Within DD-r²SCANH with spin-orbit coupling, Bi₂O₂(TeO₃) (space group Aem2) is found to have a theoretical bandgap of 3.6 eV. When Bi2O2(TeO3) (Aem2) is measured, the band gap is 3.21 eV.
Zn(NH₃)₂I₂ (space group Fmm2) was studied in HSE06+D3, where its theoretical bandgap equals 4.1 eV.
Mg₂Ir (space group I4/mmm) was studied in r2SCAN, where its theoretical bandgap equals 0.0 eV.
Within r²SCANh, K₂ThAs₂O₆ (space group R3̄m) is found to have a theoretical bandgap of 5.0 eV.
LiCrTeSe (space group R3m) was studied in HSE06, where its theoretical bandgap equals 0.9 eV.
Within HSE06, RbInSi2S6 (space group P1) is found to have a theoretical bandgap of 4.1 eV.
Pd₃Ag₅Cd₈ (space group Pm3̄m) was studied in r2SCAN, where its theoretical bandgap equals 0.0 eV.
Zr₄ON₃ (space group Pm3̄m) was studied in r2SCAN, where its theoretical bandgap equals 0.0 eV.
LiSrBi (space group F-43m) was studied in HSE06, where its theoretical bandgap equals 1.7 eV.
gallium antimonate (space group Pmn2₁) was studied in HSE06, where its theoretical bandgap equals 2.3 eV.
Ir4InSb12 (space group Im-3) was studied in r2SCAN, where its theoretical bandgap equals 0.0 eV.
KSr₃BiO₆ (space group C2) was studied in r2SCAN, where its theoretical bandgap equals 1.9 eV.
Within HSE06, SiNCl (space group Pmmn) is found to have a theoretical bandgap of 4.2 eV.
CaBi2Br2 (space group R-3m) was studied in HSE06, where its theoretical bandgap equals 1.0 eV.
LaPSeS₃ (space group I4₁cd) was studied in r²SCAN+rVV10, where its theoretical bandgap equals 2.5 eV.
Within G0W0 with spin-orbit coupling, barium orthotellurate (space group R3̄) is found to have a theoretical bandgap of 5.9 eV.
Within HSE06, KI₃Cl₂ (space group Cmcm) is found to have a theoretical bandgap of 2.2 eV.
LiCu₂ (space group I4/mmm) was studied in r2SCAN, where its theoretical bandgap equals 0.0 eV.
Within r2SCAN, KLi₂Zn₂Si₂ (space group R3̄m) is found to have a theoretical bandgap of 0.0 eV.
Within HSE06, CoSBr (space group Pmmn) is found to have a theoretical bandgap of 1.1 eV.
Within an optimally tuned hybrid with spin-orbit coupling, Sr2GaSbO6 (space group I4/m) is found to have a theoretical bandgap of 4.0 eV. When Sr2GaSbO6 (I4/m) is measured, the band gap is 3.52 eV (powder, 295 K, diffuse reflectance).
Within HSE06, PbBiHg₂F₇ (space group P1) is found to have a theoretical bandgap of 4.0 eV.
Within r2SCAN, BaLaIn₂ (space group P4/mmm) is found to have a theoretical bandgap of 0.0 eV.
Rb₃AgPdO₄ (space group Cmcm) was studied in HSE06, where its theoretical bandgap equals 2.2 eV.